First-principles data

hexagonal NaPt3B in P6/mmm, hexagonal was studied in r2SCAN meta-GGA, where its density of electronic states g(E) within roughly 0.4 eV on either side of the Fermi level equals 0.270 states/eV per atom.

Within WC, the (10-10) surface of HfTa2C3 in P-3m1 (11.0 Å film) is found to have a density of electronic states g(E) within roughly 0.2 eV on either side of the Fermi level of 0.278 states/eV per atom.

Within GGA-PBEsol, the (010) facet of orthorhombic HfTa2Nb2C5 in Imm2, orthorhombic (4.5 Å thick) is found to have a mean NN distance of 2.148 Å, a distance between the top and bottom atomic planes of the slab of 2.444 Å and a minimum interatomic distance of 2.106 Å.

Within GGA-PBE, the (100) surface of BaCdPF in P4/nmm (8.7 Å film) is found to have an E_surf of 0.58 J/m^2.

ZrC in P63/mmc was studied in GGA-PBEsol, where its average volume per atom equals 12.7 Å3/atom. As measured, ZrC (Fm-3m) has a volume of 12.98 Å³/atom (298 K, diffraction).

Sn substituting for Al (SnAl) in fluorite-type PtAl2 (1 of 16 replaced) was studied in GGA-PBE, where its density of electronic states g(E) within roughly 0.4 eV on either side of the Fermi level equals 0.379 states/eV per atom.

Within WC, W is found to have a calculated bandgap of 0.00 eV. Measurements on it find a band gap of 0 eV (a metal, no gap).

Within GGA-PBE, the (110) surface of InTe in Fm-3m (15.6 Å film) is found to have an E_surf of 0.31 J/m^2.